Simulation summary

Compound	Space group	System	Theory	Remark	Result	observed
(110)-oriented intermetallic HfPtCuIn surface	F-43m	6.8-Å-thick slab	hybrid DFT (HSE06)	-	WF 4.4 eV	-
intermetallic Y3Zn2Ga4	C2/m	-	DFT (r2SCAN)	-	electronic density of states near the Fermi level (within about 0.4 eV) 0.450 states/eV per atom	-
intermetallic Hf2WCr3	R-3m	neutral Cr on the Hf site, 24-atom simulation cell	BEEF-vdW	doubtful: the run may have ended in a false, metastable or unconverged electronic or spin state	electronic density of states near the Fermi level (within about 0.4 eV) 0.782 states/eV per atom; cell spin magnetic moment 0.002 μB; maximum atom-resolved spin moment 0.000 μB	-
intermetallic CuAl4	I4/mmm	Ga dopant on an Al site (next to 12 Al), 1-in-20 replacement	DFT (r2SCAN)	-	unit cell dimension a 2.808 Å; unit cell dimension c 18.80 Å; mean dopant-site bond length (CN = 12) 2.836 Å; per-atom volume change ΔV/V_0 0.274 %	-
palladium rhodium sulfide (PdRh2S4)	I41/amd	neutral Rh vacancy defect, 28-atom simulation cell	r2SCAN+rVV10	-	electronic density of states near the Fermi level (within about 0.4 eV) 0.577 states/eV per atom	-
(001)-oriented intermetallic Nb2WMo8 surface	C2/m	20.4-Å-thick slab	DFT (PBEsol)	-	WF 3.8 eV	-
zinc tin oxide (ZnSnO3)	R3m	free-standing 2D crystal, number of layers: 3	rev-vdW-DF2	doubtful	WF 5.6 eV	-
intermetallic Ti2Nb3Ru5	C2/m	-	DFT (PBEsol)	-	V/N 15 Å³ per atom	-
L12 CoPt3	-	-	DFT (r2SCAN)	-	electronic density of states near the Fermi level (within about 0.4 eV) 0.784 states/eV per atom; near-E_F spin polarization -20.11 %; maximum atom-resolved spin moment 2.221 μB	ordered moment = 1.64 μB (for Co, polarized neutron diffraction)
(11-20)-oriented Al2AsIn3N4 surface	R3m	5.3-Å-thick slab	SCAN+rVV10	-	electron affinity (EA) 4.6 eV	-
S4SeTeW3	Cm	-	MS0	doubtful: it includes the strain energy of another functional's geometry	formation enthalpy -0.6 eV/atom	-
Mg4ZnGa	-	(110) film, about 12 Å thick, with Al for the outermost Ga	WC	-	WF 3.4 eV	-
zirconium niobium nitride (Zr3Nb2N5)	C2/m	(100) surface, 13.8-Å-thick slab	DFT (r2SCAN)	-	electronic density of states near the Fermi level (within about 0.2 eV) 0.401 states/eV per atom	-
(100)-oriented Cl2I2MgRb2 surface	I4/mmm	10.2-Å-thick slab	SevenNet-l3i5+D3(BJ) (machine-learned potential)	-	surface formation energy 0.3 J m⁻²	-
intermetallic RuCoAl2	P4mm	Au dopant on a Co site (site 3 of 3), 1-in-12 replacement	r2SCAN+rVV10	-	electronic density of states near the Fermi level (within about 0.4 eV) 0.496 states/eV per atom	-
barium titanium tin oxide (Ba2TiSnO6)	Fm-3m	-	HISS	-	calculated widest band gap in the vicinity of the Fermi level 5.586 eV; calculated HOMO-LUMO energy gap ΔE_HL 5.586 eV	-
InO3Si	P-31m	-	DFT (PBEsol)	-	electron band mass 0.34 m₀	-
V4Pd5	I4/mmm	-	DFT (r2SCAN)	-	calculated bandgap 0.0 eV	-
(100)-oriented intermetallic ScZr2Zn5 surface	I4/mmm	8.9-Å-thick slab	HISS	-	calculated bandgap 0.0 eV	-
niobium silicide (Nb3Si2)	P4/mbm	(100) surface, 6.7-Å-thick slab	hybrid DFT (HSE06)	-	electronic density of states near the Fermi level (within about 0.2 eV) 0.785 states/eV per atom	-
intermetallic ScRuNiZn	F-43m	-	r2SCAN+SOC	-	electronic density of states near the Fermi level (within about 0.4 eV) 0.647 states/eV per atom	-
(110)-oriented intermetallic Sc5PdNi4 surface	P4/mmm	4.5-Å-thick slab	r2SCAN+rVV10	-	calculated bandgap 0.0 eV	-
MgPdGa	Pnma	(010) surface, 6.3 Å film	hybrid DFT (HSE06)	-	calculated bandgap 0.0 eV	-
Sc6PAs5	C2/m	-	r2SCAN+D3(BJ)	-	electronic density of states near the Fermi level (within about 0.4 eV) 0.119 states/eV per atom	-